Calculated properties

ScHfN2 (space group P63/mmc) / DFT-r2SCAN / cell volume per atom 12 A^3/atom
NbZn<sub>2</sub>Ga (space group No. 123) / rMS-RPBEl / cell volume per atom 15 A^3/atom
CdTe<sub>5</sub> (space group No. 10) / MS1 / cell volume per atom 31 A^3/atom
Te (space group P3121) / PET-OMat-S (machine-learned potential) / cell volume per atom 35 A^3/atom [measured: volume = 33.77 Å³/atom (diffraction)]
Cu<sub>2</sub>SiS<sub>2</sub>Te (space group No. 44) / PET-OMat-S+D3(BJ) (machine-learned potential) / cell volume per atom 20 A^3/atom
theta-Al2O3 (space group C2/m) / MS-B86bl / cell volume per atom 10 A^3/atom [measured: volume = 9.37 Å³/atom (diffraction)]
AgMnSe2 (space group I-42d) / DFT (LDA) (remark: not the ground state) / cell volume per atom 22 A^3/atom
Sr<sub>4</sub>ZnO<sub>5</sub> (space group No. 79) / DFT-PBEsol / cell volume per atom 16 A^3/atom